Simulation summary

Crystal; Symmetry; Case; experiment; Theory; Remark; Calculated direct band gap [eV]
rutile stannic oxide; P42/mnm; +2% uniaxial strain along [001], other dimensions held; unstrained SnO2 (rutile, P42/mnm): band gap 3.8 eV (powder, UV-vis-NIR diffuse reflectance); HSE06@PBE; -; 2.427
MgSn5O6; Cm; +0.8% uniaxial strain along [010]; -; HSE06+D3(BJ); -; 2.401
cubic strontium hafnate; Pm-3m; -; SrHfO3 (Pnma): band gap 6.1 eV (film, spectroscopic ellipsometry); optB86b-vdW; -; 4.074
SnCSi2O8; C2; -0.75% biaxial strain in the (001) plane; -; DFT (LDA); -; 2.781
Al2GaAs3; P3m1; -; -; GW (G₀W₀@PBE); -; 1.722
Zn2SSe; P3m1; -; -; PBE0@PBE; -; 3.181
sodium orthoantimonate; P-43n; +2% biaxial strain in the (111) plane; -; HSE06@PBE; -; 4.039
BN; P63/mmc; -; BN (hexagonal (h-BN), P63/mmc): smallest direct gap 6.45 eV (film, doped, 300 K, photocurrent excitation spectroscopy); r2SCAN+rVV10; -; 4.160
Li3AlAs2Mo2O14; P-1; -; -; PBE0@PBE; -; 5.460
BiSbIBr5; -; two-dimensional crystal, +0.75% biaxial strain in its plane; -; DFT (LDA); -; 2.481
TiMo3Se8; P-6m2; -; -; hybrid DFT (HSE06); doubtful: the gap is so narrow that the bands may be crossed or inverted; 1.219
1T-tin(IV) selenide; -; +1% uniaxial strain along [11-20]; unstrained SnSe2 (CdI2 type (C6), P-3m1): smallest direct gap 1.62 eV (direct transition, optical absorption); PBE+D3(BJ); -; 0.719
Sn2PbCaO6; P4/mmm; on the lattice of CaPbTi2O6; -; DFT-PBEsol; -; 3.652
Zn4Se3Te; Cm; -; -; DFT-PBE; -; 0.778
niobium(V) oxychloride; P42/mnm; -; -; HSE06@PBE; -; 4.122
LiNbO3; C2/m; -; LiNbO3 (R3c): smallest direct gap 4.12 eV (optical absorption); DFT-PBE; -; 3.685
Zr3GeO8; P-4m2; -; -; DFT-PBEsol; -; 1.090
LiAgNb2O6; R3; +2.4% biaxial strain in the (0001) plane; -; DFT-PBE; -; 2.525
CdSnO2; P4mm; -; -; DFT-PBEsol; -; 1.037
Be2C; Fm-3m; -1.5% uniaxial strain along [110]; -; GW (G₀W₀@PBE); -; 5.057
Sc6AlInN8; P2/m; -; -; DFT-PBE; -; 0.600
YSc2InN4; R3m; -; -; DFT-PBE; -; 1.579
Ba2CdB6O12; R-3; on the lattice of Ba2CoB6O12; -; rev-vdW-DF2; -; 5.284
Sc3InN4; C2/m; -; -; hybrid DFT (HSE06); -; 2.485